First-principles data

Crystal, Space group, Case, Functional, Result, observed
MgSc2GeO6, R3, -, r2SCAN, bulk modulus B 173 GPa, -
PdAu, R-3m, -, SevenNet-l3i5 (machine-learned potential), volume per atom 16.8 Å^3/atom, -
Y₄CNS₂, P2/m, +0.8% (001) biaxial strain, HSE06, volume per atom 18.3 Å^3/atom, -
MoO₃ (molybdic oxide), P-42₁m, -, PBEsol, volume per atom 14.0 Å^3/atom, "MoO3 (Pnma): volume = 12.68 Å³/atom (293 K, diffraction)"
ZrNbSi₂Bi₂, P4mm, -, PBEsol, volume per atom 20.0 Å^3/atom, -
YTi2S4I, P4/mmm, -2% biaxial strain in the (001) plane, PBEsol, D(E) averaged from about 0.2 eV below to about 0.2 eV above E_F 0.507 states/eV per atom; strain energy 15.34 meV/atom; half-trace of the in-plane stress tensor (compression negative) -4.987 GPa, -
In2WO6, I-42m, -, LAK, formation energy -2.12 eV/atom, -
CaMgPF, P4/nmm, -, LDA, formation energy -2.14 eV/atom, -